First-principles data

At the r²SCAN level, Zr6Co5Bi6 (Pmm2) shows a net magnetization of 0.00 μB/atom. According to r²SCAN, Co3Ni2BeGe3 (P6_3/mcm) has a bulk modulus B0 of 181 GPa. At the r²SCAN level, W2Ru5BeB2 (P4/mbm) shows a modulus of rigidity (G) of 183 GPa and a modulus of elasticity of 458 GPa. At the r²SCAN level, the (10-12) surface of Zr4Mn3Fe3Si2 (P-6m2) shows an E_surf of 2.17 J/m2. At the r²SCAN+rVV10 level, Li5Ga11Sb6SiSe9S3 (P1) shows a net magnetization of 0.00 μB/atom. At the r²SCAN level, Ni4Al5O (P-4m2) shows a maximum local magnetic moment of 0.10 μ_B, a μ_0M_s of 0.01 T, a Fermi-level spin polarization magnitude of 9 % and an energy of the lowest non-ferromagnetic order relative to the ferromagnetic state of 8 meV per magnetic atom. According to G0W0@r²SCAN, KMg2BiTe (Pnma) (start: r²SCAN) has a minimum direct band gap Eg (G0W0 on r2SCAN) of 1.97 eV and a direct QP gap minus fundamental QP gap (G_0W_0 from r2SCAN) of 0.00 eV. At the r²SCAN+rVV10 level, RbGa2AlF8 (Cmme) shows a formation energy of -3.11 eV atom⁻¹. At the r²SCAN+rVV10 level, the (110) surface of IrTe2 (Pa-3) shows a work function φ of 4.79 eV. Experimentally, IrTe2 (P-3m1) has a work function of 5.3 eV (single crystal, (001) face, 298 K, photoemission secondary-electron edge). According to r²SCAN, NiSn (P2_13) (spin-unpolarized) has a volume per atom of 16.1 Å³ per atom. In experiments on NiSn (P63/mmc), the volume is 18.18 Å³/atom (diffraction). According to r²SCAN, the (116) surface of CaPdAs (I41md) has an Ead (intact H2, r2SCAN) of -0.25 eV. At the r²SCAN level, ReCoB (Pnma) shows a modulus of rigidity (G) of 148 GPa and a modulus of elasticity of 393 GPa. According to HSE06, lithium niobite (LiNbO2) (P-6m2) has a computed electronic band gap of 2.46 eV. According to r²SCAN+rVV10, Li4MgIn2GeTe2S6 (P2) has a volume per atom of 23.5 Å³ per atom. According to r²SCAN, Ta6W7InSb2 (P4/mmm) has a net magnetization of 0.00 μB/atom. At the PBEsol level, RuRh2 (P-3m1) shows a bulk modulus B0 of 310 GPa. At the PBEsol level, Ca2Pd2Sb (Immm) shows a formation energy of -0.86 eV atom⁻¹. At the r²SCAN level, Ni4Al3Si (R3) shows a net magnetization of 0.00 μB/atom. At the r²SCAN level, Lu7AgGe4O20 (C2/c) shows a volume per atom of 13.3 Å³ per atom. According to r²SCAN, ReTeS (F-43m) has a volume per atom of 21.7 Å³ per atom. Measurements on it find a volume of 21.11 Å³/atom (296 K, diffraction). At the r²SCAN level, HoNi4Tl (F-43m) shows a crystal density of 11.72 g/cm³, an energy above the lowest-energy combination of other phases of 27 meV per atom and a DOS at EF of 0.70 per eV per atom. According to r²SCAN, La2Tl (P6_3/mmc) (spin-unpolarized) has a computed electronic band gap of 0.00 eV. According to r²SCAN+rVV10, the (30-1) surface of Sc6GeS3 (P21/m) has a work function φ of 3.26 eV. According to HSE06, potassium metasilicate (K2SiO3) (Cmce) has a computed Eg (direct) of 6.09 eV. According to r²SCAN+rVV10, K3NaSn4O6 (R3) has a computed electronic band gap of 1.24 eV. At the r²SCAN+rVV10 level, the (021) Ba4P2S surface (Cc) shows an E_surf of 0.69 J/m2. At the r²SCAN level, antiperovskite Sr3BiN shows a computed electronic band gap of 0.60 eV. In the lab, it shows an optical gap of 0.89 eV (at an unstated temperature, by diffuse reflectance, on a powder). According to LDA, the (0001) La5Sn3Se surface (P6_3/mcm) has a work function φ of 2.99 eV. At the r²SCAN level, Y2ZnGa2O7 (Pnnm) shows a formation energy of -2.75 eV atom⁻¹. At the r²SCAN level, HfPt5Sb2 (I4/mmm) shows a modulus of rigidity (G) of 32 GPa and a modulus of elasticity of 81 GPa. At the HSE06 level, Tl2Ge2O7 (C2/m) shows a computed electronic band gap of 1.95 eV. According to the study of a defect (r²SCAN, against HSE06's band edges, with one trapped carrier's self-interaction removed), the Li_{Mg} defect in Mg3B2N4 (C222) has a dopant formation energy at mid-gap of 1.39 eV.